First-principles data

Q: What does DFT-r2SCAN give for TaNi3 (P4/mmm) (NM calculation)?
A: The mean atomic volume is 12.0 Å³ per atom.
When TaNi3 (Pmmn) is measured, the volume is 12.22 Å³/atom (diffraction).

Task: estimate the DFT-PBE result for B2 cerium monotelluride.
Answer: mean atomic volume 29.2 Å³ per atom
When CeTe (Fm-3m) is measured, the volume is 31.95 Å³/atom (diffraction).